DFT results

## Sr₂OsH₆ in Fm3̄m, Osᵢ⁰, 72-atom cell
CAM-B3LYP results
remark: doubtful
calculated widest DOS gap near the Fermi level EF: 2.801 eV

## KNa2ScI6 in R3
HISS results
calculated widest DOS gap near the Fermi level EF: 4.193 eV
calculated energy of the lowest unoccupied state relative to the highest occupied state: 4.193 eV

## Ba₂HgPSb in P1̄
evGW0@r2SCAN results
calculated widest DOS gap near the Fermi level EF: 0.748 eV
calculated energy of the lowest unoccupied state relative to the highest occupied state: 0.748 eV

## Ga₃Al₃P₄As₂ in Pm, Alᵢ⁰, 24-atom cell
GGA-PBEsol results
calculated widest DOS gap near the Fermi level EF: 0.430 eV
calculated energy of the lowest unoccupied state relative to the highest occupied state: 0.000 eV

## In3Al2N5 in R-3m, neutral N vacancy (site 3 of 3), 40-atom cell
r2SCAN+D3(BJ)-ATM results
calculated widest DOS gap near the Fermi level EF: 1.392 eV
calculated energy of the lowest unoccupied state relative to the highest occupied state: 0.000 eV
experiment: Al0.40In0.60N (alloy, P63mc): optical gap = 2.3 eV (film, 298 K, apparent gap, high residual carrier concentration, optical transmittance)

## open-framework Si (Si24) in Cmcm, Bi substituting for Si (site 1 of 3), 1 in 60
HSE06 results
calculated widest DOS gap near the Fermi level EF: 0.705 eV
calculated energy of the lowest unoccupied state relative to the highest occupied state: 0.000 eV
experiment: undoped Si (Cmcm): band gap = 1.29 eV (powder, optical absorption edge)

## InAl6Sb7 in R3m, neutral Al vacancy (site 6 of 6), 42-atom cell
DD-PBE0 results
remark: doubtful
calculated widest DOS gap near the Fermi level EF: 0.497 eV
net magnetic moment of the simulation cell (spin only): 0.498 μB
largest local magnetic moment (spin contribution): 0.067 μB

## cinnabar-type mercury selenide in P3₂21, B_{Hg}, 16.7% B
LDA results
calculated widest DOS gap near the Fermi level EF: 0.339 eV
calculated energy of the lowest unoccupied state relative to the highest occupied state: 0.000 eV
experiment: undoped HgSe (F-43m): band gap = 0.0 eV (zero-gap material)

## Sr₄RuGaO₈ in Cmmm, Na_{Sr} (site 2 of 2), 25% Na
HISS results
remark: not the ground state; doubtful
calculated widest DOS gap near the Fermi level EF: 2.453 eV

## Ba₄PBiO in I4mm
DD-RSH-CAM results
calculated widest DOS gap near the Fermi level EF: 1.262 eV
calculated energy of the lowest unoccupied state relative to the highest occupied state: 1.262 eV

## selenium monosulfide (SeS) in P1, Cl_{Se} (site 1 of 3), 1 in 12
HSE06+D3(BJ) results
remark: doubtful
calculated widest DOS gap near the Fermi level EF: 1.283 eV

## Ga₄Al₃P₇ in Imm2
HSE06 results
calculated widest DOS gap near the Fermi level EF: 2.275 eV
calculated energy of the lowest unoccupied state relative to the highest occupied state: 2.275 eV

## KSb2Se4 in P-1
r²SCAN results
calculated widest DOS gap near the Fermi level EF: 1.136 eV
calculated energy of the lowest unoccupied state relative to the highest occupied state: 1.136 eV

## Mg3V2O8 in R-3m, Nb substituting for V, 1 in 4
GGA-PBEsol results
calculated widest DOS gap near the Fermi level EF: 3.300 eV
calculated energy of the lowest unoccupied state relative to the highest occupied state: 3.300 eV
experiment: undoped Mg3V2O8 (Cmce): optical gap = 3.85 eV (fundamental absorption boundary, optical absorption)

## K3Nb2BiO9 in P-3m1, Cl substituting for O (next to 2 Nb), 1 in 18
HSE06 results
calculated widest DOS gap near the Fermi level EF: 1.004 eV

## chalcopyrite silver gallium sulfide in I4̄2d, Cu_{Ga}, 1 in 8
r2SCAN+rVV10 results
calculated widest DOS gap near the Fermi level EF: 1.281 eV
calculated energy of the lowest unoccupied state relative to the highest occupied state: 0.000 eV
experiment: undoped AgGaS2 (I-42d): band gap = 2.7 eV (300 K, thermal gap)